Simulation summary

r2SCAN meta-GGA run on SnFeCo2 (space group P4/mmm) finished: density = 9.099 g/cm^3, mean nearest-neighbor separation = 2.589 Å, lattice constant a = 4.167 Å, c = 3.073 Å, average distance from the Sn site to its 8 nearest neighbors = 2.589 Å
PET-OMat-S (machine-learned potential) run on L12 Pt3Hf (remark: without LO-TO splitting) finished: highest-frequency Γ mode without LO–TO splitting = 160 cm⁻¹
rVV10 run on Ta2Mg2IBr7 (space group Cm), constrained to the Mg2V2IBr7 lattice finished: average DOS within approximately ±0.4 eV of the Fermi level = 0.448 states/eV per atom
r2SCAN meta-GGA run on Ti2MgO4 spinel (space group Fd-3m), +3% (110) biaxial strain, out-of-plane dimension fixed finished: mean nearest-neighbor separation = 2.027 Å, shortest O–neighbor distance in the first coordination shell = 2.005 Å, d_max from O to its first coordination shell = 2.087 Å
SevenNet-0 (machine-learned potential) run on MoNi2Al (space group P63/mmc) finished: cell volume per atom = 13.3 Å^3/atom
HISS run on ZnAgCuGeS4 (space group I-4) finished: lowest zone-center optical phonon frequency (negative if imaginary) = 65.52 cm⁻¹
HSE06 hybrid DFT run on NbMnRuIr (space group F-43m) finished: elastic stiffness constant C44 = 136.4 GPa, maximum local spin moment = 4.283 Bohr magnetons, νH = 0.288, longitudinal acoustic velocity (polycrystalline average) = 5.736 km s⁻¹, transverse acoustic velocity vT in polycrystalline form = 3.131 km s⁻¹, Debye characteristic temperature from elastic data = 421.6 K
HSE06 hybrid DFT run on AlIn4P4As (space group Imm2), (010) biaxial strain, ε = +1.5% finished: lattice constant a = 4.194 Å, lattice parameter b = 4.104 Å, c = 29.74 Å, density = 4.444 g/cm^3, mean nearest-neighbor separation = 2.531 Å, shortest Al–neighbor distance in the first coordination shell = 2.449 Å
DFT (PBEsol) run on PtCr (space group P4/mmm) (remark: not the ground state) finished: cell volume per atom = 13.2 Å^3/atom
r2SCAN meta-GGA run on 2H-SiC (space group P63mc), -1.2% [1-100] uniaxial strain finished: cell volume per atom = 10.2 Å^3/atom [observed: unstrained SiC (P63mc): volume = 10.34 Å³/atom (diffraction)]
AM05 run on AlTi3C2 (space group P63/mmc) finished: cell volume per atom = 12.4 Å^3/atom
r2SCAN+D3(BJ) run on I2Br (space group C2) finished: shortest Br–neighbor distance in the first coordination shell = 2.715 Å, d_max from Br to its first coordination shell = 2.763 Å
PET-OMat-S (machine-learned potential) run on SnCuSr (space group P4/nmm) finished: cell volume per atom = 26.4 Å^3/atom
r2SCAN meta-GGA run on B5P2AsBi2 (space group C2) finished: hole conductivity effective mass (directional harmonic mean) = 0.294 m0, highest zone-center phonon frequency of the computed cell = 727.2 cm⁻¹
DFT (PBEsol) run on Ru2TaGe (space group Fm-3m) finished: cell volume per atom = 14.5 Å^3/atom
DFT (PBEsol) run on AlTlBiAsTe4 (space group P2/m) finished: avg. distance from Tl to its 6 NNs = 3.106 Å, avg. distance from Al to its 6 NNs = 3.099 Å